DFT results

Compound; Space group; System; Functional; Remark; Calculated Eg (direct) [eV]; experiment
AsS2; C2; sheet, 2 layers; optB86b-vdW; -; 2.256; -
Ta3O7F; Cmmm; (010) surface plane, 5.3 Å thick layer; LDA; -; 2.315; -
Al2Ag2SSe3; C2; -; HSE; -; 2.511; -
Na6OTe2; P-3m1; (10-10) surface, 17.6 Å film; HSE; -; 2.080; -
magnesium sulphate (MgSO4); I41/amd; (110) surface plane, 11.6 Å thick layer; HISS; -; 8.243; -
thortveitite-type scandium digermanate; -; (110) surface plane, 5.1 Å thick layer; HSEsol; -; 5.575; -
RaBe2P2; I4/mmm; (100) surface, 11.3 Å film; r2SCAN+D3(BJ)-ATM; -; 0.701; -
MgCd2Te3; Cmc21; (110) surface, 13.5 Å film; HSE; -; 2.536; -
In4GaAs5; I-4; (100) surface, 9.5 Å film; HSEsol; -; 1.372; Ga0.2In0.8As (alloy, F-43m): band gap = 0.51 eV (film, 300 K, direct, epitaxial single crystal on (100) GaAs, n = 1e17 to 1e18 cm-3, electroreflectance)
Pb2SSe; I41/amd; (110) surface, 8.5 Å film; LDA; -; 1.191; bulk PbS0.5Se0.5 (alloy, Fm-3m): band gap = 0.33 eV (300 K)
Sc2SiSe; R-3m; (11-20) surface, 3.8 Å film; HSE12s; -; 0.959; -
Ga2BN3; Imm2; (100) surface, 7.4 Å film; HSE; -; 3.130; -
AuAgCa2As2; -; slab cut parallel to the (11-20) plane, thickness of about 9 Å, with substitution of the outermost Ag by Li; HSE; -; 1.083; -
InCuO3; R3m; (11-20) surface plane, 8.5 Å thick layer; HSE; doubtful: the cells may differ in a second way, such as a distortion that only some of them made, so their differences needn't come from the stated change; 1.587; -
ScKSe2; R-3m; (11-20) surface plane, 3.9 Å thick layer; HISS; -; 3.749; -
SrHOI; Pnma; (010) surface plane, 10.5 Å thick layer; r²SCAN; -; 4.020; -
Al2GaAs3; Pmn21; (100) surface plane, 8.0 Å thick layer; HSE; -; 2.055; -
AgCsBr2; P4/nmm; (100) surface plane, 10.4 Å thick layer; HSE; -; 3.733; -
Sr5Sn2; C2/c; (001) surface, 4.2 Å film; HSE; -; 0.510; -
HgCu2SiS3Se; Cm; (010) surface plane, 15.5 Å thick layer; HSE; -; 1.806; -
ZnHg3S4; -; slab cut parallel to the (010) plane, thickness: approx. 8 Å, indexing: ordered cell; BEEF-vdW; -; 1.116; -
Ba3NF3; P21/m; (010) surface plane, 8.0 Å thick layer; HISS; -; 1.712; -
In2GaP2Sb; Cm; (010) surface, 6.3 Å film; GW (G0W0@PBEsol); -; 1.671; -
lead dichloride (PbCl2); -; slab cut parallel to the (001) plane, ≈9-Å-thick layer; rev-vdW-DF2; -; 3.676; -
Al4InSb5; I-4; (100) surface plane, 9.8 Å thick layer; HISS+SOC; -; 0.933; -
TlKSe2; I4/mcm; -; r²SCAN; -; 1.547; -
Pb3Ca5; P63/mcm; (10-11) surface plane, 10.4 Å thick layer; HSE12s; doubtful: the gap is so narrow that the bands may be crossed or inverted; 0.219; -
ZrSe2Br2; P-1; two-dimensional (2D) nanosheet, 1L nanosheet; r2SCAN+D3(BJ); -; 1.781; -
calcium fluorotitanate (CaTiF6); Fm-3m; (110) surface plane, 11.6 Å thick layer; HSE; -; 5.970; -
monazite-type strontium selenate; -; (001) surface plane, 6.9 Å thick layer; HSE; -; 5.924; -
Zr2Sc2O7; C2/m; (010) surface plane, 8.9 Å thick layer; HSE; -; 5.559; -
IrKS2; P-3m1; (11-20) surface plane, 7.3 Å thick layer; MS-PBEl; -; 0.737; -